Calculations on holmium orthovanadate [I4_1/amd] with vdW-DF3-opt2 yield a C33 of 320 GPa, a C44 of 47.3 GPa and a C66 of 18.3 GPa. In experiments on it, the C33 is 310.5 GPa, the C44 is 48.5 GPa and the C66 is 16.07 GPa.
With optB88-vdW, we obtain for neodymium phosphate [P2_1/c] a heat of formation of -3.20 eV per atom. As measured, NdPO4 (P21/c) has a formation enthalpy of -1965 kJ/mol, or -3.394 eV/atom (monazite, powder, 298.15 K, high temperature drop solution calorimetry).